When InS (P63/mmc) (starting from the P63/mmc structure) is calculated with DFT-PBE (remark: doubtful: it includes the strain energy of another functional's geometry), the heat of formation is -0.51 eV per atom. When InS (Pnnm) is measured, the formation enthalpy is -0.6939 eV/atom (298 K).
We ran GFN1-xTB (tight binding) on AlB5N6 (Amm2) (remark: doubtful: it relaxed to a cell whose proportions differ from the given one's by over 8%) and found that its cell volume per atom is 10.9 A^3/atom.
We ran revPBE on PbHfSr2O6 (Fm-3m) and found that its orientationally averaged effective hole mass (harmonic average) is 1.311 m₀.
We ran DFT (LDA) on GaAgSSe (Pm) (-2.25% biaxial strain parallel to (010)) (remark: doubtful) and found that its N(E) within ~0.2 eV of EF is 0.343 states/eV per atom.
We ran DFT-PBE on ordered NiS0.5Te0.5 (P-6m2) and found that its N(E) within ~0.2 eV of EF is 0.634 states/eV per atom and its mean carrier speed at the Fermi energy is 3.845 10⁵ m/s.
When ordered AlAs0.75Sb0.25 (Pmm2) (-2.4% biaxial strain parallel to (100)) is calculated with DFT (LDA), the calculated Eg^dir is 0.834 eV.
We ran PBE+D3(BJ) on Ru2ClBr5 (Amm2) (-1% uniaxial strain along [100]) and found that its maximum first-shell Br–neighbour separation r_max is 2.498 Å and its avg. transverse strain εT is 0.241 %.
We ran DFT (LDA) on AlB2-type TaB2 (P6/mmm) (+1.5% biaxial strain parallel to (0001)) and found that its lowest ω_opt(Γ) (< 0 if imaginary) is 406.8 cm⁻¹.
We ran DFT-PBEsol on Al2In2N3As (Cm) (+2.4% [010] uniaxial strain, lateral dimensions fixed) and found that its calculated bandgap energy is 0.00 eV.
We ran DFT (r2SCAN) on Ti2ZrPb3O9 (Cmmm) (at 4 gigapascals) and found that its a is 5.633 Å, its length of lattice vector b is 16.88 Å, its c-axis lattice parameter is 4.005 Å, its crystallographic density Dx is 8.307 g/cm³, its mean NN distance is 2.082 Å and its shortest O nearest-neighbour distance is 1.895 Å.
When BiCo2Ti (Fm-3m) is calculated with DFT (r2SCAN), the N(E) within ~0.2 eV of EF is 1.311 states/eV per atom and the mean carrier speed at the Fermi energy is 1.661 10⁵ m/s.
When Pb5Ga3 (Pmmm) is calculated with DFT-PBEsol, the N(E) within ~0.2 eV of EF is 0.476 states/eV per atom.
When TiSnPb2O6 (P4/mmm) is calculated with DFT-PBE, the calculated Eg^dir is 1.839 eV.
We ran DFT-PBEsol on rock-salt GaAs (Fm-3m) and found that its crystallographic density Dx is 6.387 g/cm³, its mean NN distance is 2.659 Å, its a is 5.318 Å and its shortest Ga nearest-neighbor distance is 2.659 Å. Experimentally, GaAs (F-43m) has a density of 5.32 g/cm³ (semi-insulating).
We ran hybrid DFT (HSE06) on WSc2N2O2 (P-6m2) and found that its calculated bandgap energy is 0.00 eV.
We ran WC on PbGe2SnTe5 (P3m1) (at 2 GPa) (remark: doubtful) and found that its N(E) within ~0.2 eV of EF is 0.484 states/eV per atom.
We ran DFT (r2SCAN) on CoCu2 (I4/mmm) (remark: doubtful: the run may have ended in a false, metastable or unconverged electronic or spin state) and found that its N(E) within ~0.2 eV of EF is 0.655 states/eV per atom, its mean carrier speed at the Fermi energy is 4.180 10⁵ m/s, its spin polarisation near the Fermi level is -58.97 % and its maximum local spin moment is 1.856 μ_B.
When Co5Ni (P2/m) (+1.5% biaxial strain in the (001) plane, other dimensions held) is calculated with DFT-PBEsol, the N(E) within ~0.2 eV of EF is 1.130 states/eV per atom, the spin polarisation near the Fermi level is -73.47 %, the maximum local spin moment is 1.678 μ_B and the average in-plane stress (tensile positive) is 8.127 GPa.
We ran DFT (LDA) on AlIn2PAs2 (Cm) (at 1.5 gigapascals) and found that its maximum first-shell In–neighbour separation r_max is 2.596 Å and its relative volume variation is -2.036 %.
When CaB6 (Pm-3m) is calculated with r2SCAN+rVV10, the calculated bandgap energy is 0.00 eV. Experimentally, it has a band gap of 1.0 eV (at X point, approximate, ARPES).
When InGaS3 (C2/m) is calculated with DFT (r2SCAN), the a is 16.46 Å, the length of lattice vector b is 3.774 Å, the c-axis lattice parameter is 7.188 Å, the crystallographic density Dx is 4.268 g/cm³, the mean NN distance is 2.339 Å and the lattice angle β of the conventional cell is 101.9 degrees.
When NiLiO2 (C2/m) is calculated with DFT-PBE, the magnetic moment is 0.25 μ_B/atom.
We ran DFT-PBEsol on Ni3CdCs4F12 (R-3m) (+3.6% biaxial strain parallel to (0001)) and found that its cell volume per atom is 17.1 A^3/atom. Experimentally, unstrained Ni3CdCs4F12 (R-3m) has a volume of 16.70 Å³/atom (diffraction).
When ZrAs2 (Pnma) (+4.5% biaxial strain in the (100) plane) is calculated with DFT-PBEsol, the calculated bandgap energy is 0.00 eV.
When Al2Ga2InSb5 (Imm2) (+2% biaxial strain parallel to (100)) is calculated with DFT-PBEsol, the maximum first-shell Sb–neighbour separation r_max is 2.822 Å and the out-of-plane strain ε⊥ for the (100) orientation is -1.147 %.
We ran DFT-PBE on Al8C3Si3 (Cm) (+1% biaxial strain parallel to (001)) and found that its maximum first-shell C–neighbour separation r_max is 2.176 Å and its out-of-plane strain ε⊥ for the (001) orientation is -0.621 %.
We ran RPBE on ZnAu (Pm-3m) (keeping the CuZn lattice) and found that its elastic modulus C44 is 117.0 GPa and its Poisson's ratio from the Hill-averaged bulk and shear moduli is 0.412.
When ZrSiC2 (R3m) is calculated with PET-OMat-S (machine-learned potential), the incompressibility is 153 GPa.
We ran DFT (LDA) on 4H-Ag (P63/mmc) (started as P63/mmc) and found that its cell volume per atom is 16.0 A^3/atom. Experiment gives it a volume of 18.04 Å³/atom (diffraction).
We ran DFT-PBEsol on cubic BiK3 (uniaxial [110] strain of -1%) and found that its cell volume per atom is 38.9 A^3/atom. When unstrained BiK3 (P63/mmc) is measured, the volume is 45.17 Å³/atom (diffraction).
When HfVTiO6 (P3m1) is calculated with MACE-MPA-0 (machine-learned potential), the elastic modulus C44 is 142.6 GPa.
When W3GeSi5 (Cm) (-2% biaxial strain in the (010) plane) is calculated with DFT-PBEsol, the maximum first-shell Ge–neighbour separation r_max is 2.642 Å and the out-of-plane strain ε⊥ for the (010) orientation is 0.728 %.